## Ag₂CaGa [R3̄m, No. 166]
DFT-HSE06 results
bulk modulus: 41 GPa

## Al₂GaN₃ [I4̄m2, No. 119], ε = -4.5% along [001], all other strain components zero
DFT-PBEsol results
remark: without LO-TO splitting
highest zone-center phonon frequency: 790 cm⁻¹

## CuO [P4₂/mmc, No. 131]
PET-OMAD-S (machine-learned potential) results
elastic constant C44: 6.20 GPa
Poisson's ratio (Hill average): 0.445
experiment: CuO (C2/c): Poisson's ratio = 0.31 (polycrystal, measured elastic data extrapolated to full density)

## AlLiS₂ [R3̄m, No. 166]
DFT-PBEsol results
computed smallest direct gap: 2.402 eV

## Ca₄SSe₇Sn₂ [Pm, No. 6]
SevenNet-0 (machine-learned potential) results
shear modulus (Hill average): 16.23 GPa
Young's modulus (Hill average): 42.06 GPa
highest zone-centre vibration of the computed cell: 239.6 cm⁻¹
energy of mixing from Ca2SnS4 and Ca2SnSe4 in the Pbam structure: -4.774 meV/atom
Poisson's ratio (Hill average): 0.296
longitudinal speed of sound in a polycrystal: 3.572 km/s

## TiSi4C5 [Cm]
DFT-PBEsol results
density of states within about 0.2 eV of the Fermi level: 0.268 states/eV per atom

## CdNiRhSc [F4̄3m, No. 216]
HSEsol results
lowest optical phonon at the zone centre (negative if imaginary): 153.6 cm⁻¹

## Ge₂Si [I4̄m2, No. 119], +1.5% [001]/[110] shear strain
DFT-r2SCAN results
computed band gap: 0.65 eV

## CsCl-type AlRu
optB88-vdW results
density of states within about 0.2 eV of the Fermi level: 0.815 states/eV per atom
mean Fermi velocity: 5.466 10⁵ m/s

## Au₂EuP₂Sr [Imm2, No. 44]
DFT-r2SCAN results
volume: 22.6 Å³ per atom

## Br₄InNa₂Tl [P2/m, No. 10], ε = +3% along [100], all other strain components zero
MACE-MPA-0 (machine-learned potential) results
energy relative to the unstrained cell: 2.165 meV/atom
uniaxial stress, positive in tension: 0.679 GPa

## Sb₄Se₃ [R3̄m, No. 166]
optPBE-vdW results
volume: 29.8 Å³ per atom

## Mg₄O₅V [I4/m, No. 87]
DFT-r2SCAN results
remark: not the ground state
volume: 9.5 Å³ per atom

## CdSe₂Te₂Zn₃ [R3m, No. 160], uniaxial [112̄0] strain of +1.5%
DSH results
computed smallest direct gap: 1.160 eV

## CsAlF4 [P4/mmm], on the lattice of RbAlF4
DFT-r2SCAN results
lowest optical phonon at the zone centre (negative if imaginary): 104.1 cm⁻¹

## Au₂Ca₂PSb [P3m1, No. 156]
vdW-DF-cx results
density of states within about 0.2 eV of the Fermi level: 0.190 states/eV per atom

## Ca4Te3O [Pm-3m]
PBEsol0 results
computed band gap: 3.04 eV

## CaHfO₃ [R3c, No. 161]
SevenNet-0+D3(BJ) (machine-learned potential) results
volume: 13.0 Å³ per atom

## InN₄Sc₂Y [I4/mmm, No. 139]
DFT-r2SCAN results
remark: doubtful
hole mass (harmonic mean over directions): 0.536 m_e

## MgPb3Ga4O10 [P1]
DFT-r2SCAN results
elastic Debye temperature: 300.1 K

## AgRh₂Y₃ [P4/mmm, No. 123], ε_biax = +1.5% in the (001) plane
DFT-HSE06 results
remark: without LO-TO splitting
highest zone-center phonon frequency: 190 cm⁻¹

## RuY₂Zn₂ [I4/mmm, No. 139]
DFT-HSE06 results
remark: doubtful: it includes the strain energy of another functional's geometry
formation energy: -0.38 eV per atom

## NPtTi₂ [R3̄m, No. 166], cell parameters taken from Ti₂RhN
DFT-r2SCAN results
remark: without LO-TO splitting
highest zone-center phonon frequency: 624 cm⁻¹

## CuZr₂ [C2/m, No. 12], P = 5 GPa
DFT-r2SCAN results
lattice constant a: 10.44 Å
lattice constant b: 3.206 Å
lattice constant c: 8.059 Å
density: 7.295 g/cm³
mean distance to the nearest neighbour: 2.626 Å
shortest distance from Zr to its first shell of neighbours: 2.661 Å

## BPt [Cmcm, No. 63], cell parameters taken from NiB
HISS results
lowest optical phonon at the zone centre (negative if imaginary): 193.4 cm⁻¹

## AlGaIn₂N₃Sb [Pm, No. 6]
DFT (LDA) results
density of states within about 0.4 eV of the Fermi level: 0.141 states/eV per atom

## CuTe₂Y [I4̄2d, No. 122], cell parameters taken from CuInTe₂
DFT (LDA) results
computed band gap: 1.03 eV
experiment: unstrained CuTe2Y (low-temperature trigonal, P-3m1): band gap = 0.6 eV (ceramic)

## HLiSe [Ama2, No. 40]
DFT-PBEsol results
formation energy: -0.64 eV per atom

## ScNi6P4 [P-6m2]
r2SCAN-L results
density of states within about 0.4 eV of the Fermi level: 0.541 states/eV per atom

## chalcopyrite As₂MgSi, P = 2 GPa
DFT-PBEsol results
remark: doubtful
static dielectric constant: 12.3

## Zr4Nb4SiGe3 [I4mm]
DFT-PBEsol results
lowest optical phonon at the zone centre (negative if imaginary): 84.16 cm⁻¹

## Rb₂SnTe₄Zn₂ [C2/m, No. 12]
PET-MAD-S 1.6 (machine-learned potential) results
bulk modulus: 21 GPa